Simulation summary

When NiGe2 in Cmce is calculated with optB88-vdW, the electronic DOS in a window of about ±0.4 eV centered on the Fermi energy is 0.369 states/eV per atom.

When Hf5Rh in C2/m is calculated with r2SCAN, the atomic volume is 20.4 Å^3/atom.

When Si in C2/m ((010) biaxial strain, ε_∥ = +3.6%, ε_⊥ = 0) is calculated with GFN1-xTB (tight binding), the calculated bandgap is 0.69 eV. As measured, unstrained Si (Fd-3m) has a band gap of 1.11 eV (300 K).

We ran HSE06 on Li2SrNb2O7 in I4/mmm (-1% biaxial strain in the (001) plane) and found that its unit cell dimension a is 3.898 Å, its c-axis lattice parameter is 18.41 Å, its density is 4.743 g/cm^3, its average distance from each atom to its closest neighbor is 2.018 Å, its minimum first-shell coordination distance d_min of Li is 2.047 Å and its distance from lithium to the furthest atom in its first coordination sphere is 2.047 Å. Experimentally, unstrained Li2SrNb2O7 (I4/mmm) has a = 3.958, c = 18.011 Å (diffraction).

When Re5Si in Cmmm is calculated with MS-B86bl, the heat of formation is 0.15 eV per atom.

When IrB in P-6m2 is calculated with mTASK, the electronic DOS in a window of about ±0.2 eV centered on the Fermi energy is 0.358 states/eV per atom and the Fermi velocity averaged over the Fermi surface is 4.783 10⁵ m/s.

We ran LDA on Hf3S2Se2Te2 in P3m1 and found that its electronic DOS in a window of about ±0.2 eV centered on the Fermi energy is 0.236 states/eV per atom.

When C8H5ClAs4 in P-1 is calculated with r²SCAN+D3(BJ), the density is 2.688 g/cm^3, the average distance from each atom to its closest neighbor is 1.366 Å, the unit cell dimension a is 4.147 Å, the unit-cell parameter b is 11.86 Å, the c-axis lattice parameter is 12.56 Å and the average As-site bond length (2 nearest neighbors) is 1.851 Å.

We ran MACE-MPA-0 (machine-learned potential) on CsInS2 in R-3m and found that its atomic volume is 27.7 Å^3/atom.

We ran PBEsol on Ni3GeS4 in Amm2 and found that its atomic volume is 16.3 Å^3/atom.

When rock-salt ZnS in Fm-3m (-2.4% biaxial strain in the (001) plane) is calculated with HSE06 (remark: doubtful), the calculated bandgap is 0.49 eV. In the lab, ZnS (sphalerite, F-43m) shows a band gap of 3.8 eV (p-type).

When CoNiCl6 in P-31m is calculated with vdW-DF-cx, the atomic volume is 20.1 Å^3/atom.

When W2Ru4IrPt in C2 (Amm2-ordered) is calculated with PBEsol, the electronic DOS in a window of about ±0.4 eV centered on the Fermi energy is 0.551 states/eV per atom.

We ran HSE06 on beta-TaNO in P21/c (shear strain of +2.25% between the [001] and [010] directions) and found that its calculated bandgap is 3.18 eV. In experiments on unstrained TaNO (P21/c), the band gap is 2.4 eV (powder, metal-loaded photocatalyst).

When ZrW2NbC4 in C2/m (+1.6% biaxial strain in the (001) plane) is calculated with mBEEF, the electronic DOS in a window of about ±0.2 eV centered on the Fermi energy is 0.270 states/eV per atom.

We ran HSE06+BSE on AsNO in Cc and found that its E_b^exc of the direct-exciton ground state is 0.907 eV, its lowest bright exciton energy is 4.054 eV and its BSE refractive index at 589 nm is 2.064.